| crystal | symmetry | theory | remark | result | experimental value |
|---|---|---|---|---|---|
| Zr<sub>2</sub>CB | No. 123 | MACE-MPA-0 (machine-learned potential) | - | arithmetic mean of the Voigt and Reuss shear moduli 128.3 GPa; Young's modulus E in the Hill approximation 318.9 GPa; elastic stiffness c11 388.0 GPa; elastic stiffness c12 149.1 GPa; elastic stiffness c13 99.13 GPa; elastic stiffness c33 393.6 GPa | - |
| Si<sub>3</sub>Ge<sub>5</sub> | No. 215 | GFN1-xTB (tight binding) | - | arithmetic mean of the Voigt and Reuss shear moduli 37.81 GPa; Young's modulus E in the Hill approximation 96.92 GPa; elastic stiffness c11 111.5 GPa; elastic stiffness c12 55.22 GPa; elastic stiffness c44 46.11 GPa; Poisson's ratio (Hill) 0.282 | - |
| Bi2O2Se | I4/mmm | PBE | - | arithmetic mean of the Voigt and Reuss shear moduli 25.24 GPa; Young's modulus E in the Hill approximation 68.25 GPa; elastic stiffness c11 148.4 GPa; elastic stiffness c12 67.57 GPa; elastic stiffness c13 39.75 GPa | Young's modulus = 59.9 GPa |
| Y<sub>6</sub>ScGaN<sub>8</sub> | No. 12 | PET-OMat-S (machine-learned potential) | - | arithmetic mean of the Voigt and Reuss shear moduli 93.27 GPa; Young's modulus E in the Hill approximation 233.6 GPa; Poisson's ratio (Hill) 0.252; aggregate compressional wave velocity V<sub>P</sub> 7.005 km/s; aggregate shear-wave velocity V<sub>S</sub> 4.033 km/s; Debye temperature Θ<sub>D</sub> from the average sound velocity 556.4 K | - |
| AsTaBr<sub>8</sub> | No. 10 | PET-OMat-S+D3(BJ) (machine-learned potential) | - | arithmetic mean of the Voigt and Reuss shear moduli 9.29 GPa; Young's modulus E in the Hill approximation 23.17 GPa; Poisson's ratio (Hill) 0.247 | - |
| TiVCu<sub>3</sub>In<sub>3</sub> | No. 99 | SevenNet-0 (machine-learned potential) | doubtful: it relaxed to a cell whose proportions differ from the given one's by over 8% | arithmetic mean of the Voigt and Reuss shear moduli 19.07 GPa; Young's modulus E in the Hill approximation 53.58 GPa; elastic stiffness c11 129.6 GPa; elastic stiffness c12 69.91 GPa; elastic stiffness c13 82.30 GPa; elastic stiffness c33 114.5 GPa | - |
| Hg<sub>2</sub>SSe | No. 115 | PBEsol | - | arithmetic mean of the Voigt and Reuss shear moduli 14.30 GPa; Young's modulus E in the Hill approximation 39.50 GPa; elastic stiffness c11 81.05 GPa; elastic stiffness c12 35.03 GPa; elastic stiffness c13 50.22 GPa; elastic stiffness c33 65.87 GPa | - |
| CrSi2 | I4/mmm | PBEsol | - | arithmetic mean of the Voigt and Reuss shear moduli 181.6 GPa; Young's modulus E in the Hill approximation 422.9 GPa; total-energy difference E − E_P6222 -13.46 meV atom⁻¹; Poisson's ratio (Hill) 0.164; aggregate compressional wave velocity V<sub>P</sub> 9.363 km/s; aggregate shear-wave velocity V<sub>S</sub> 5.935 km/s | CrSi2 (P6222): shear modulus = 153.3 GPa (single crystal), Young's modulus = 347 GPa, Poisson's ratio = 0.18 |
| HfCo<sub>2</sub>NiSi<sub>4</sub> | No. 6 | PET-OMat-S (machine-learned potential) | - | arithmetic mean of the Voigt and Reuss shear moduli 54.61 GPa; Young's modulus E in the Hill approximation 146.9 GPa; Poisson's ratio (Hill) 0.345; aggregate compressional wave velocity V<sub>P</sub> 5.599 km/s; aggregate shear-wave velocity V<sub>S</sub> 2.721 km/s; Debye temperature Θ<sub>D</sub> from the average sound velocity 385.6 K | - |
| Mg<sub>4</sub>GeSiO<sub>8</sub> | No. 156 | rigid-ion Morse (force field) | - | arithmetic mean of the Voigt and Reuss shear moduli 49.34 GPa; Young's modulus E in the Hill approximation 128.7 GPa; elastic stiffness c11 145.8 GPa; elastic stiffness c12 80.88 GPa; elastic stiffness c13 64.84 GPa; elastic stiffness c33 311.9 GPa | - |
| CdMgAl<sub>4</sub>O<sub>8</sub> | No. 216 | SevenNet-l3i5 (machine-learned potential) | - | arithmetic mean of the Voigt and Reuss shear moduli 74.97 GPa; Young's modulus E in the Hill approximation 197.9 GPa; elastic stiffness c11 240.7 GPa; elastic stiffness c12 154.5 GPa; elastic stiffness c44 108.6 GPa | - |
| Ba<sub>2</sub>ZrPbO<sub>6</sub> | No. 225 | MACE-MPA-0 (machine-learned potential) | - | arithmetic mean of the Voigt and Reuss shear moduli 66.71 GPa; Young's modulus E in the Hill approximation 170.9 GPa; elastic stiffness c11 230.0 GPa; elastic stiffness c12 79.68 GPa; elastic stiffness c44 61.60 GPa; Poisson's ratio (Hill) 0.281 | - |
| Ge<sub>2</sub>N<sub>2</sub>O | No. 44 | PBE+D3(BJ) | - | arithmetic mean of the Voigt and Reuss shear moduli 50.93 GPa; Young's modulus E in the Hill approximation 123.0 GPa; total-energy difference E − E_Cmc21 23.24 meV atom⁻¹ | - |
| Zr<sub>3</sub>W<sub>3</sub>C<sub>5</sub> | No. 8 | MACE-MPA-0 (machine-learned potential) | - | arithmetic mean of the Voigt and Reuss shear moduli 138.4 GPa; Young's modulus E in the Hill approximation 349.6 GPa; Poisson's ratio (Hill) 0.263; aggregate compressional wave velocity V<sub>P</sub> 6.354 km/s; aggregate shear-wave velocity V<sub>S</sub> 3.605 km/s; Debye temperature Θ<sub>D</sub> from the average sound velocity 513.6 K | - |
| Zn<sub>4</sub>SnSiO<sub>8</sub> | No. 216 | SevenNet-0+D3(BJ) (machine-learned potential) | - | arithmetic mean of the Voigt and Reuss shear moduli 42.81 GPa; Young's modulus E in the Hill approximation 118.3 GPa; elastic stiffness c11 202.9 GPa; elastic stiffness c12 149.4 GPa; elastic stiffness c44 58.69 GPa; Poisson's ratio (Hill) 0.382 | - |
| Cd3HgS3Se | P3m1 | PBE | - | arithmetic mean of the Voigt and Reuss shear moduli 15.81 GPa; Young's modulus E in the Hill approximation 42.93 GPa; elastic stiffness c11 72.96 GPa; elastic stiffness c12 42.10 GPa; elastic stiffness c13 35.42 GPa; elastic stiffness c33 81.74 GPa | - |